When LiIn5S4Se4 [P-42m] (-1% uniaxial strain along [110]) is calculated with GW (G0W0@HSE06), the calculated minimum vertical band gap is 2.484 eV.

We ran HISS on 15R-zinc sulfide and found that its calculated minimum vertical band gap is 3.950 eV. When ZnS (sphalerite, F-43m) is measured, the band gap is 3.6 eV.

We ran LDA on CsBe4As3 [P4/mmm] (+3% uniaxial strain along [001]) and found that its calculated minimum vertical band gap is 0.712 eV.

We ran HSE06@PBE on NaBiS2 [I41/amd] (+1% uniaxial strain along [110], other dimensions held) and found that its calculated minimum vertical band gap is 1.270 eV. In experiments on NaBiS2 (alloy, Fm-3m), the band gap is 1.4 eV (nanostructure, optical absorption).

We ran HSE06 on NaMgAsI6 [P312] and found that its calculated minimum vertical band gap is 3.034 eV.

We ran M05-2X on LiAlO2 [P63/mmc] (at 8 GPa) and found that its calculated minimum vertical band gap is 8.924 eV.

We ran optB86b-vdW on ScAgSe2 [C2/m] and found that its calculated minimum vertical band gap is 1.048 eV.

When MgHg2S3 [Cc] (+1.2% uniaxial strain along [010]) is calculated with CAM-B3LYP, the calculated minimum vertical band gap is 4.152 eV.